Calculated properties

When the point defect In$_\text{Sn}$ (site 3 of 3) in ordered Sn$_{0.25}$Si$_{0.25}$Ge$_{0.5}$ in P3m1 (1 in 9) is calculated with PBEsol, the a-axis lattice constant is 4.111 angstrom, the unit cell dimension c is 20.29 angstrom, the average distance from the impurity site to the 4 nearest atoms is 2.560 angstrom and the relative change in volume per atom is -0.592 %.

When Al substituting for Ge (next to 6 Co and 3 Ti) in Ti3Co3Ge2Si in P3 (1 in 6) is calculated with r2SCAN, the a-axis lattice constant is 6.039 angstrom, the unit cell dimension c is 3.779 angstrom, the average distance from the impurity site to the 9 nearest atoms is 2.499 angstrom and the relative change in volume per atom is 0.205 %.

When the point defect Pb$_\text{Al}$ in Al1 O3 Sc1 in R3c (12.5% Pb) is calculated with PBE, the a-axis lattice constant is 5.192 angstrom, the unit cell dimension c is 13.77 angstrom, the average distance from the impurity site to the 6 nearest atoms is 2.299 angstrom and the relative change in volume per atom is 6.658 %.

We ran PBEsol on the point defect Cl$_\text{O}$ (site 3 of 8) in Hf2 O8 Ti1 V1 in Pm (1 in 16) and found that its a-axis lattice constant is 6.225 angstrom, its lattice constant b is 3.859 angstrom, its unit cell dimension c is 9.024 angstrom, its mean dopant–nearest-neighbour distance is 2.480 angstrom and its relative change in volume per atom is -1.187 %.

When LaSi2 (I41/amd) is measured, a = 4.3, c = 13.84 Å. We ran PBE on alpha-ThSi2-type LaSi$_2$ in I4$_1$/amd and found that its a-axis lattice constant is 4.334 angstrom and its unit cell dimension c is 13.87 angstrom.

We ran PBEsol on the point defect B$_\text{C}$ in BC8 C (1 in 32) and found that its a-axis lattice constant is 4.463 angstrom, its average distance from the impurity site to the 4 nearest atoms is 1.631 angstrom and its relative change in volume per atom is 0.750 %.

We ran PBEsol on ordered Ba$_{0.1}$Sr$_{0.1}$Ca$_{0.8}$ in P4/m and found that its a-axis lattice constant is 8.772 angstrom and its unit cell dimension c is 5.621 angstrom.

We ran r2SCAN on Si4 Ta1 W1 in Cmmm and found that its a-axis lattice constant is 4.582 angstrom, its lattice constant b is 7.958 angstrom and its unit cell dimension c is 4.583 angstrom.